Calculated properties

With PBE+D3(BJ), we obtain for hexagonal Au1 Hg3 in P63/mmc (remark: doubtful) an electronic DOS in a window of about ±0.2 eV centered on the Fermi energy of 0.346 states/eV per atom.

Calculations on monoclinic ordered Sn0.125Si0.875 in Pm with HSEsol yield a calculated minimum vertical band gap of 0.555 eV.

Calculations on tetragonal Hf2 N5 Ti2 V1 in I4/mmm with DFT (PBEsol) yield an electronic DOS in a window of about ±0.2 eV centered on the Fermi energy of 0.482 states/eV per atom.

With DFT (PBE), we obtain for monoclinic ordered Ta1.5Nb0.5O5 in Pm an electron effective mass m* of 0.69 m_e.

Calculations on Pb4C3Ge in P-4m2 (-1% biaxial strain in the (001) plane) with r2SCAN meta-GGA yield an electronic DOS in a window of about ±0.2 eV centered on the Fermi energy of 0.157 states/eV per atom and an average in-plane stress (σ_xx + σ_yy)/2 (tensile > 0) of -1.072 GPa.

Calculations on wurtzite cadmium selenide in P63mc with DFT-LDA yield a lowest optical-branch frequency at the BZ center (negative for an imaginary mode) of 32.75 cm⁻¹.

With DFT (PBE), we obtain for monoclinic Cd2 Ni1 Se4 Zn1 in Pm a formation energy per atom of -0.43 eV atom⁻¹.

Calculations on trigonal Cu1 Ni1 Ru1 in P3m1 (at the lattice parameters of CoNiCu) with LAK yield a calculated E_g of 0.00 eV.

Calculations on monoclinic Nb1 Si2 Zr1 in Pm with rSCAN yield a calculated E_g of 0.00 eV.

In experiments on PbTiO3 (Pm-3m), a = 3.961 Å (cubic perovskite). In experiments on PbTiO3 (P4mm), the density is 7.9 g/cm³ (single crystal). Calculations on cubic perovskite lead titanate (Pmmm initial structure) with DFT (PBE) yield a ρ_calc of 8.051 g cm⁻³, an average nearest-neighbor distance ⟨d_NN⟩ of 2.149 Å, an a-axis length of 3.969 Å and a shortest distance between lead and a neighbouring atom of 2.806 Å.

Calculations on tetragonal Lu1 O6 Sc2 Y1 in P4/mmm with DFT (PBE) yield a cell volume per atom of 12.8 Å³ per atom.

With PET-OMat-S (machine-learned potential), we obtain for FeCo3S8 in R-3 (-1% biaxial strain in the (0001) plane) a cell volume per atom of 13.5 Å³ per atom.

With DFT (PBEsol), we obtain for rhombohedral Br1 Cl1 K2 O6 in R3m (+2.4% [1-100] uniaxial strain) an average Poisson strain of -0.834 %.

Calculations on trigonal ordered Ga0.5Al0.5P in P3m1 (38% unlike-species pairs, P3m1 ordering) with RPBE yield a cell volume per atom of 21.6 Å³ per atom.

Calculations on Sr3Ni2O5 in Immm (-1.2% biaxial strain in the (100) plane) with DFT (PBE) yield a cell volume per atom of 13.7 Å³ per atom.

Calculations on orthorhombic Hf1 O6 Pb2 Zr1 in Pmm2 (+2% equibiaxial strain in (001), other strain components zero) with DFT (PBEsol) (remark: doubtful) yield a m_h* (harmonic average over directions) of 0.625 m_e.

With PBE0@PBE, we obtain for Ag2TaNbO6 in R3 a calculated E_g of 4.71 eV.

With PBE0, we obtain for monoclinic O6 Sc1 Sr2 Ta1 in C2/c (biaxial ε_∥ = +1.5%, (001) plane) a calculated E_g of 5.79 eV.

Measurements on BaCl2 (Pnma) find a formation enthalpy of -860 kJ/mol (standard enthalpy, from Born-Haber cycle data). With r2SCAN+rVV10, we obtain for trigonal barium chloride in P-3m1 (remark: doubtful: it includes the strain energy of another functional's geometry) a formation energy per atom of -2.80 eV atom⁻¹.

With DFT (PBE), we obtain for orthorhombic Fe3 Sm4 Sn8 in Pmm2 a formation energy per atom of -0.36 eV atom⁻¹.

With rev-vdW-DF2, we obtain for SnPbSTe in R3m (at 6 GPa) (remark: doubtful) a shortest center-to-vertex distance in the Pb coordination polyhedron of 2.908 Å.

When MgTiO3 (R-3) is measured, the density is 3.896 g/cm³ (geikielite, ilmenite type, 299 K, X-ray diffraction) and a = 5.057, c = 13.903 Å (diffraction). With DFT-LDA, we obtain for ilmenite magnesium titanate a ρ_calc of 4.029 g cm⁻³, an average nearest-neighbor distance ⟨d_NN⟩ of 1.889 Å, an a-axis length of 5.006 Å, a c lattice constant of 13.69 Å and a ⟨d_NN⟩ (Ti site, 6-fold coordination) of 1.963 Å.

Calculations on orthorhombic Ag1 Bi2 Cu2 Ni3 in Pmm2 (-1.6% [010] uniaxial strain) with DFT (PBE) yield an electronic DOS in a window of about ±0.2 eV centered on the Fermi energy of 0.635 states/eV per atom, an energy relative to the unstrained structure of 0.672 meV atom⁻¹ and a tension-positive uniaxial stress of -0.654 GPa.

In the lab, CdSiO3 (phase not stated) shows a formation enthalpy of -284.5 kcal/mol, or -2.467 eV/atom (298 K). Calculations on rhombohedral cadmium metasilicate in R32 with DFT (PBE) yield a formation energy per atom of -1.78 eV atom⁻¹.

With DFT-LDA, we obtain for Ge3HfO8 in C2/m a calculated minimum vertical band gap of 1.936 eV.

Calculations on monoclinic Hf2 N4 Ti1 Zr1 in P2/m (+2% equibiaxial strain in (100), other strain components zero) with MACE-MPA-0 (machine-learned potential) yield an energy relative to the unstrained structure of 16.63 meV atom⁻¹ and an average in-plane stress (σ_xx + σ_yy)/2 (tensile > 0) of 11.20 GPa.

With DFT-LDA, we obtain for orthorhombic indium selenide bromide in Pnma (remark: doubtful: it includes the strain energy of another functional's geometry) a formation energy per atom of -0.70 eV atom⁻¹.

With DFT (PBEsol), we obtain for tetragonal O9 Pb3 Sn1 Zr2 in P4mm (at the lattice parameters of Pb3Ti2SnO9) (remark: doubtful) a calculated minimum vertical band gap of 2.664 eV.

As measured, unstrained HfS2 (1T octahedral layered, P-3m1) has a band gap of 1.96 eV. With PBE+D3(BJ), we obtain for CdI2-type hafnium disulfide (-1% [1-100] uniaxial strain) a calculated E_g of 0.82 eV.

Calculations on trigonal ordered WS0.75Se1.25 in P3m1 (biaxial ε_∥ = +1%, (0001) plane) with DFT-LDA yield an electron effective mass m* of 0.40 m_e.

Calculations on tetragonal Cd1 Mn1 O2 in P4/mmm with SCAN (remark: not the ground state) yield a magnetic moment of 1.25 μ_B/atom.

Calculations on trigonal ordered Cd0.5Mg0.5Te in P3m1 with DFT (PBEsol) yield a calculated E_g of 1.28 eV.